Computed values

TiO (titanium(II) oxide) [P$\bar{6}$m2, hexagonal]
functional: r2SCAN+U
cell volume per atom: 10 Å³ per atom
experiment: TiO (Fm-3m): volume 9.11 Å³/atom (diffraction)

CuS$_2$O$_7$ [P$\bar{1}$, triclinic]
functional: r2SCAN+U
cell volume per atom: 14 Å³ per atom

Pd2IrSe2 [Ibam]
functional: r2SCAN meta-GGA
cell volume per atom: 17 Å³ per atom

Hf$_5$Ga$_3$ intermetallic [P6$_3$/mcm, hexagonal]
functional: r2SCAN meta-GGA
cell volume per atom: 19 Å³ per atom
experiment: volume 19.48 Å³/atom (diffraction)

lanthanum nickel oxide La$_{15}$Ni$_8$O$_{32}$ [Cm, monoclinic]
functional: r2SCAN+U
cell volume per atom: 14 Å³ per atom

thallium bismuth fluoride Tl$_3$BiF$_6$ [C2/m, monoclinic]
functional: r2SCAN meta-GGA
cell volume per atom: 21 Å³ per atom

lanthanum palladium carbide La$_4$PdC [C2/c, monoclinic]
functional: r2SCAN meta-GGA
cell volume per atom: 29 Å³ per atom

Rb$_3$IO$_5$ [Cmcm, orthorhombic]
functional: r2SCAN meta-GGA
cell volume per atom: 19 Å³ per atom

C$_{10}$H$_{26}$Co$_3$N$_4$O$_{20}$P$_4$ [P$\bar{1}$, triclinic]
functional: r2SCAN+U+rVV10
cell volume per atom: 9 Å³ per atom

CePrN2 [R-3m]
functional: r2SCAN meta-GGA
cell volume per atom: 17 Å³ per atom

Rb$_6$AuBr$_2$Cl$_3$ [C2/m, monoclinic]
functional: r2SCAN+rVV10
cell volume per atom: 38 Å³ per atom

ordered CaTe$_{0.5}$S$_{0.5}$ [P6$_3$/mmc, hexagonal]
functional: r2SCAN+rVV10
cell volume per atom: 27 Å³ per atom